Simulation summary

r²SCAN+rVV10 run on yttrium copper gold antimonide (Y4Cu2AuSb8) (P-4m2) finished: volume = 24.2 Å³ per atom
r²SCAN run on tantalum molybdenum nitride (Ta2MoN2) (P4/nmm) finished: volume = 11.7 Å³ per atom
r²SCAN run on Pd3Sn4 (C2/m) finished: volume = 20.6 Å³ per atom
r²SCAN run on Zr3As2 (Pnma) finished: volume = 20.2 Å³ per atom
r²SCAN run on Gd3Ni6Al2 (Im-3m) finished: volume = 16.1 Å³ per atom; vs measured: volume 16.43 Å³/atom (diffraction)
r²SCAN run on Cu2ZnSiTe3S (Cm) finished: volume = 24.2 Å³ per atom
r²SCAN+rVV10 run on AgAsS (Pnma) finished: volume = 23.0 Å³ per atom
HSE run on KDP-type ADA finished: volume = 9.7 Å³ per atom; vs measured: volume 9.53 Å³/atom (diffraction)
r²SCAN run on ordered Ca6Ge0.875Si0.125O8 (Fm-3m) finished: volume = 13.8 Å³ per atom
HSE run on Ca2Ge3O8 (C2/m) finished: volume = 11.6 Å³ per atom
r²SCAN run on intermetallic FeGaAl (I4mm) finished: volume = 12.9 Å³ per atom
r²SCAN+rVV10 run on Na2HgSiTe4 (C2) finished: volume = 32.0 Å³ per atom
r²SCAN run on tantalum boride (Ta5B6) (Cmmm) finished: volume = 10.6 Å³ per atom; vs measured: volume 10.61 Å³/atom (diffraction)
r²SCAN run on MgPd5Te (P4/mmm) finished: volume = 17.0 Å³ per atom
r²SCANh run on Cu9Al27As18TeSe17 (Pmm2) finished: volume = 22.3 Å³ per atom
r²SCAN run on LaGaTeO6 (P-31c) finished: volume = 13.4 Å³ per atom
r²SCAN+rVV10 run on Y5Ga3 (P63/mcm) finished: volume = 26.2 Å³ per atom; vs measured: Y5Ga3 (P4/ncc): volume 25.85 Å³/atom (diffraction)
r²SCAN run on yttrium rhodium telluride (Y7Rh2Te2) (Imm2) finished: volume = 27.1 Å³ per atom
r²SCAN+rVV10 run on ordered InAs0.5P0.5 (P-4m2) finished: volume = 26.8 Å³ per atom
r²SCAN run on CrB-type YCo finished: volume = 20.9 Å³ per atom
r²SCAN run on Ti4AlSiN2 (P-6m2) finished: volume = 12.7 Å³ per atom
r²SCAN run on ZrMn6AlSn5 (P-6m2) finished: volume = 18.1 Å³ per atom
r²SCANh run on scandium indium aluminum nitride (Sc7InAl24N32) (Cmm2) finished: volume = 11.4 Å³ per atom
r²SCAN run on TbNbRu2 (P4/mmm) finished: volume = 17.6 Å³ per atom